{"formula": "tetragonal CHN", "sg": "#107", "case": "at 4.5 GPa", "xc": "r²SCAN+D3(BJ)", "volume per atom [Å³/atom]": 9.8}
{"formula": "Mg4RhAg", "sg": "P4/mmm", "xc": "HSE12s", "volume per atom [Å³/atom]": 18.2}
{"formula": "Rb2CaThO4", "sg": "#10", "xc": "r²SCAN+rVV10", "volume per atom [Å³/atom]": 18.2}
{"formula": "ordered BaS0.5Te0.5", "sg": "#166", "xc": "DFT (r2SCAN)", "volume per atom [Å³/atom]": 38.2}
{"formula": "KPbSb", "sg": "#186", "xc": "PET-MAD-S 1.6+D3(BJ) (machine-learned potential)", "volume per atom [Å³/atom]": 37.0}
{"formula": "Ti5TaIr2", "sg": "#115", "xc": "DFT (r2SCAN)", "volume per atom [Å³/atom]": 15.8}
{"formula": "VAu", "sg": "#65", "xc": "DFT (r2SCAN)", "volume per atom [Å³/atom]": 15.3}
{"formula": "Ag2HgGeTe4", "sg": "#82", "case": "ε_biax = -0.75% in the (001) plane", "xc": "hybrid DFT (HSE06)", "volume per atom [Å³/atom]": 32.3}
{"formula": "Y2CoNiSe6", "sg": "#148", "xc": "hybrid DFT (HSE06)", "volume per atom [Å³/atom]": 19.8}
{"formula": "BaCaMg6La4", "sg": "I4/mmm", "xc": "WC", "volume per atom [Å³/atom]": 31.4}
{"formula": "CaHfO3", "sg": "#161", "xc": "DFT (LDA)", "volume per atom [Å³/atom]": 12.5}
{"formula": "HfV3Ru4", "sg": "#123", "xc": "DFT (r2SCAN)", "remark": "doubtful", "volume per atom [Å³/atom]": 14.4}
{"formula": "Ca6SnO8", "sg": "#225", "xc": "DFT-PBEsol", "volume per atom [Å³/atom]": 14.3}
{"formula": "Mg2ZnO3", "sg": "Immm", "xc": "DFT (r2SCAN)", "volume per atom [Å³/atom]": 9.4}
{"formula": "LaYPt2B2N2", "sg": "#99", "xc": "PET-OMat-S (machine-learned potential)", "volume per atom [Å³/atom]": 14.0}
{"formula": "MgZrNi2", "sg": "#225", "xc": "EAM (force field)", "volume per atom [Å³/atom]": 16.0}
{"formula": "Li5CuO4", "sg": "#12", "case": "ε_biax = -0.5% in the (100) plane", "xc": "MACE-MPA-0 (machine-learned potential)", "volume per atom [Å³/atom]": 10.0}
{"formula": "Ga2NP", "sg": "#160", "xc": "DFT (r2SCAN)", "volume per atom [Å³/atom]": 15.6}
{"formula": "orthorhombic tridymite (SiO2)", "sg": "#20", "case": "ε_biax = -1% in the (100) plane", "xc": "DFT (r2SCAN)", "volume per atom [Å³/atom]": 14.5, "experimental value": "unstrained SiO2 (C2221): volume = 15.08 Å³/atom (diffraction)"}
{"formula": "ordered In0.25Ga0.5Al0.25Sb", "sg": "#12", "xc": "r²SCAN+SOC", "volume per atom [Å³/atom]": 25.0}
{"formula": "Fr2LuAgBr6", "sg": "#225", "xc": "PET-MAD-S 1.6 (machine-learned potential)", "volume per atom [Å³/atom]": 35.2}
{"formula": "NbAs", "sg": "#160", "xc": "HSEsol", "volume per atom [Å³/atom]": 17.1, "experimental value": "NbAs (I41md): volume = 17.39 Å³/atom (diffraction)"}
{"formula": "Sn3CGe2", "sg": "I-4m2", "xc": "DFT (LDA)", "volume per atom [Å³/atom]": 22.7}
{"formula": "Sr2NbO4", "sg": "#139", "case": "uniaxial strain ∥ [110]: +1%", "xc": "r²SCAN+SOC", "volume per atom [Å³/atom]": 14.6}